Simulation summary

crystal  space group  system  theory  remark  result  observed
rock-salt magnesium sulfide  Fm-3m  -  DFT (LDA)  -  K_0 84 GPa  bulk modulus 78.9 GPa
chalcopyrite-type LiPN₂  -  -  DFT-PBE  -  electron band mass 0.45 m_0  -
ordered Sc₀.₅In₀.₅N  R-3m  -  DFT-PBEsol  -  K_0 196 GPa  -
strontium magnesium nitride (SrMg₂N₂)  P-3m1  ε_[11-20] = -0.8%, uniaxial  DFT-PBEsol  -  lattice parameter a 3.605 Å; cell length c 6.337 Å; crystallographic density D_x 3.844 g/cc; mean NN distance 2.263 Å; min. Mg–1NN distance 2.149 Å; longest Mg–X distance (X = first-shell neighbor) 2.242 Å  unstrained SrMg2N2 (P-3m1): a = 3.622, c = 6.359 Å
zinc-blende gallium phosphide  F-43m  (001) in-plane biaxial strain of +2.4%  GFN1-xTB (tight binding)  -  strain energy 8.178 meV per atom; average of the two in-plane principal stresses (tension taken as positive) 2.381 GPa  -
HfSiC₂  R3m  -  DFT (r2SCAN)  doubtful  electron band mass 0.68 m_0  -
Ni-Ru compound NiRu  R-3m  at the lattice parameters of NiCu  DFT-PBEsol  -  computed E_gap 0.00 eV  -
Ruddlesden-Popper barium orthostannate  I4/mmm  ε_[001] = +1.6%, uniaxial  optB88-vdW  doubtful  hole effective mass m_h* harmonically averaged over directions 1.355 m_0  -
zinc-blende copper(I) bromide  -  -  DFT (r2SCAN)  -  hole effective mass m_h* harmonically averaged over directions 0.637 m_0  hole mass 1.4 m_e
CaPd2As2  I4/mmm  on the lattice of CaFe2As2  DFT-PBEsol  -  mean NN distance 2.485 Å; ⟨d_NN⟩ (Pd site, 4-fold coordination) 2.417 Å  -
magnesite (magnesium carbonate)  R-3c  (0001) in-plane biaxial strain of +0.5%  TPSS  -  V/N 9.5 Å^3/atom  unstrained MgCO3 (R-3c): volume 9.31 Å³/atom (diffraction)
AuCu3-type YIn3  Pm-3m  +1% biaxial strain in the (001) plane  DFT (LDA)  -  minimum optical phonon frequency ω_min at the Γ point (imaginary modes negative) 91.14 1/cm  -
L12 ScPt₃  Pm-3m  -  DFT-PBE  -  V/N 16.1 Å^3/atom  volume 15.50 Å³/atom (diffraction)
beta-LiAl  Fd-3m  -  PET-OMAD-S (machine-learned potential)  -  longitudinal sound speed in the polycrystalline material 7.096 km/s; speed of sound (shear waves, polycrystal) 4.248 km/s; θ_D^el 558.2 K  -
L12 ScGa3  Pm-3m  -  PET-OMAD-S (machine-learned potential)  without LO-TO splitting  highest optical phonon frequency at Γ 246 1/cm  -
BN  F-43m  at 6 GPa  RPBE  -  computed smallest valence-to-conduction band gap at the same k-point 8.888 eV  BN (hexagonal (layered), P63/mmc): smallest direct gap 6.42 eV (film, 300 K, photocurrent excitation spectroscopy)